Compound	Space group	System	lab value	Theory	Remark	Atomic volume [Å^3/atom]
ordered Sc0.5In0.5N	P4/mmm	-1% [110] uniaxial strain	-	SevenNet-l3i5+D3(BJ) (machine-learned potential)	-	11.9
NiAs-type manganese(II) telluride	-	biaxial ε_∥ = +1.6%, (0001) plane	unstrained MnTe (P63/mmc): volume 26.62 Å³/atom (diffraction)	SevenNet-0 (machine-learned potential)	doubtful: it relaxed to a cell whose proportions differ from the given one's by over 8%	23.4
YSc4N5	I4/mmm	+1% [001] uniaxial strain	-	PET-OMat-S (machine-learned potential)	-	12.3
ZrTiN2	P-6m2	-	-	PET-OMat-S (machine-learned potential)	-	10.9
VTaTi2C4	C2/m	-	-	SevenNet-l3i5 (machine-learned potential)	-	10.2
In4PAs2Sb	R3m	-	-	PET-MAD-S 1.6 (machine-learned potential)	-	29.2
InGaN2	P-4m2	-	-	DFT (PBEsol)	-	13.3
Ni2LaP2	I4/mmm	-	volume 15.47 Å³/atom (diffraction)	MACE-MPA-0 (machine-learned potential)	-	15.3
Ni3Co3Fe2	P-4m2	biaxial ε_∥ = -2.4%, (001) plane	-	MEAM (force field)	-	11.0
In4PO4I	C2/m	-	-	DFT (PBEsol)	-	18.9
TaSi3C4	P3m1	-	-	PET-OMAD-S (machine-learned potential)	-	11.3
Cu3Pt3Co	Imm2	-	-	EAM (force field)	-	12.9